According to HSE, ZnInAlO4 in R3m has a computed lowest direct band-gap energy E_dir of 3.463 eV.

According to PBE0+D3(BJ)-ATM, GaS in R-3m has a computed lowest direct band-gap energy E_dir of 3.126 eV. In experiments on GaS (3-layer polytype, R-3m), the band gap is 2.55 eV (film, room-temperature photoluminescence).

At the HSE06@PBE level, InBPSb(11-20) in P3m1, no. 156 (7.9 Å film) shows a computed lowest direct band-gap energy E_dir of 1.572 eV.

According to HSE, a (001) thin film of TiO2 (titanium dioxide) (about 9 Å thick, with Se for the outermost O) has a computed lowest direct band-gap energy E_dir of 2.917 eV.